Simulation summary

At the WC level, tetragonal LiSr<sub>2</sub>AuO<sub>4</sub> in P4/mmm, tetragonal (biaxially strained by +1% in the (001) plane) shows a hole mass (harmonic mean over directions) of 1.311 m_e. According to SCAN, rhombohedral V<sub>2</sub>Se<sub>3</sub> in R-3c, rhombohedral (remark: doubtful: it includes the strain energy of another functional's geometry) has a formation energy of -0.70 eV per atom. According to r²SCAN+rVV10, orthorhombic TaV<sub>2</sub>C<sub>2</sub> in Immm, orthorhombic has a density of states within about 0.2 eV of the Fermi level of 0.455 states/eV per atom. According to r²SCAN+D3(BJ), triclinic Sn<sub>2</sub>S<sub>3</sub>Se in P-1, triclinic (biaxially strained by -2.4% in the (001) plane) has a longest distance from Se to its first shell of neighbours of 2.696 Å and a strain normal to the (001) plane of 1.136 %. At the AM05 level, monoclinic Ba<sub>5</sub>SnS<sub>6</sub> in C2/m, monoclinic (remark: doubtful) shows an electron effective mass of 0.43 electron masses. At the r2SCAN level, cubic AuSbAs in P2<sub>1</sub>3, cubic (2 GPa) shows a density of states within about 0.4 eV of the Fermi level of 0.379 states/eV per atom. At the PBEsol level, CsSnF3 in R3c shows a volume of 21.9 Å³ per atom. Measurements on CsSnF3 (P21/c) find a volume of 22.72 Å³/atom (296 K, diffraction). According to r2SCAN, PdNi2InSb in P3m1 has an elastic constant C33 of 222.9 GPa, an elastic constant C44 of 49.86 GPa, a Poisson's ratio (Hill average) of 0.337, a longitudinal speed of sound in a polycrystal of 4.633 km/s, a transverse speed of sound in a polycrystal of 2.299 km/s and an elastic Debye temperature of 302.6 K. At the r2SCAN level, tetragonal CuAuSn in I4/mmm, tetragonal (biaxially strained by +3% in the (001) plane) shows a lattice constant a of 4.244 Å, a lattice constant c of 12.38 Å, a density of 11.29 g/cm³, a mean distance to the nearest neighbour of 2.678 Å, a shortest distance from Cu to its first shell of neighbours of 2.651 Å and a longest distance from Cu to its first shell of neighbours of 3.001 Å. According to r2SCAN, ZrWN2 in P-6 (-3% biaxial strain in the (0001) plane) has a lattice constant a of 5.115 Å, a lattice constant c of 5.968 Å, a density of 11.16 g/cm³, a mean distance to the nearest neighbour of 2.072 Å, a shortest distance from W to its first shell of neighbours of 1.972 Å and a longest distance from W to its first shell of neighbours of 2.136 Å. According to Stillinger-Weber (force field), Zn3STe2 in P3m1 (+0.5% uniaxial strain along [1-100]) has a volume of 25.5 Å³ per atom. According to PBEsol, monoclinic Ta<sub>3</sub>Ir<sub>2</sub>PdGaAlIn in Pm, monoclinic has a density of states within about 0.2 eV of the Fermi level of 0.453 states/eV per atom. At the LDA level, MoB in I41/amd (+3% uniaxial strain along [001]) shows a density of states within about 0.2 eV of the Fermi level of 0.356 states/eV per atom. According to PBEsol, In6AlSb7 in R3m (+2% uniaxial strain along [0001]) has a theoretical band gap of 0.00 eV. At the CAM-B3LYP level, trigonal MgCd<sub>4</sub>Zn<sub>3</sub>Se<sub>8</sub> in P3m1, trigonal (lattice fixed to that of MgCd<sub>4</sub>Zn<sub>3</sub>S<sub>8</sub>) shows a theoretical band gap of 4.66 eV. At the PBEsol level, tetragonal Tl<sub>2</sub>VCl<sub>5</sub>Br in I4mm, tetragonal shows a magnetic moment of 0.11 μB per atom. At the mBEEF level, cubic Pt<sub>7</sub>Ni in Fm-3m, cubic (remark: doubtful: it includes the strain energy of another functional's geometry) shows a formation energy of -0.06 eV per atom. At the LDA level, P in Pm-3m (at 10 GPa) shows a density of states within about 0.2 eV of the Fermi level of 0.288 states/eV per atom and a mean Fermi velocity of 16.25 10⁵ m/s. At the r²SCAN+D3(BJ) level, triclinic C<sub>14</sub>H<sub>14</sub>N<sub>4</sub>O<sub>6</sub> in P-1, triclinic (uniaxial strain ε = -2.4% along [010]) shows a volume of 8.6 Å³ per atom. As measured, unstrained C14H14N4O6 (P-1) has a volume of 8.87 Å³/atom (100 K, diffraction). At the SCAN level, monoclinic Ca<sub>4</sub>H<sub>6</sub>BrCl in C2/m, monoclinic (uniaxial strain ε = -1.5% along [010]) shows a theoretical band gap of 2.11 eV. At the OFR2 level, trigonal Pt<sub>3</sub>Ga<sub>2</sub> in P-3m1, trigonal shows a volume of 16.6 Å³ per atom. According to r2SCAN, chalcopyrite AgGaTe<sub>2</sub> has a volume of 30.6 Å³ per atom. When it is measured, the volume is 29.51 Å³/atom (diffraction). According to SevenNet-l3i5 (machine-learned potential), cubic NaUO<sub>3</sub> in Pm-3m, cubic has a shear modulus (Hill average) of 51.77 GPa, a Young's modulus (Hill average) of 135.7 GPa, an elastic constant C11 of 239.9 GPa, an elastic constant C12 of 59.39 GPa, an elastic constant C44 of 35.05 GPa and a Poisson's ratio (Hill average) of 0.311. According to r²SCAN+rVV10, monoclinic Hf<sub>3</sub>TiTe<sub>8</sub> in C2/m, monoclinic has a density of states within about 0.4 eV of the Fermi level of 0.304 states/eV per atom. According to PBEsol, rhombohedral PbHg<sub>2</sub>MgTe<sub>4</sub> in R3m, rhombohedral has a formation energy of -0.28 eV per atom. At the r2SCAN level, Hf4MnFe3 in P4/mmm shows a magnetic moment of 0.05 μB per atom. According to PBE0, monoclinic SrTa<sub>2</sub>O<sub>6</sub> in C2/m, monoclinic (biaxially strained by +1.5% in the (100) plane) has a theoretical smallest direct gap of 6.431 eV. As measured, unstrained SrTa2O6 (orthorhombic, Pnma) has a band gap of 4.4 eV. At the DD-RSH-CAM level, MgGa2SnN4 in Pmm2 (-3.6% uniaxial strain along [010]) shows a theoretical band gap of 1.93 eV. At the PBE level, monoclinic Sc<sub>2</sub>VSi<sub>2</sub> in C2/m, monoclinic shows a formation energy of -0.65 eV per atom. According to N12, hexagonal SrPdCu<sub>4</sub> in P-6m2, hexagonal (biaxially strained by -1.5% in the (0001) plane) (remark: doubtful: the k-mesh, or the interpolation on it, may be too coarse) has a density of states within about 0.2 eV of the Fermi level of 0.283 states/eV per atom. According to mBJ, cubic Rb<sub>2</sub>PdH<sub>6</sub> in Fm-3m, cubic (biaxially strained by -0.5% in the (001) plane) (remark: doubtful) has an electron effective mass of 1.11 electron masses. At the PET-MAD-S 1.6 (machine-learned potential) level, rhombohedral WPo<sub>3</sub>Se<sub>8</sub> in R-3m, rhombohedral (remark: doubtful: it includes the strain energy of another functional's geometry) shows a formation energy of -0.13 eV per atom.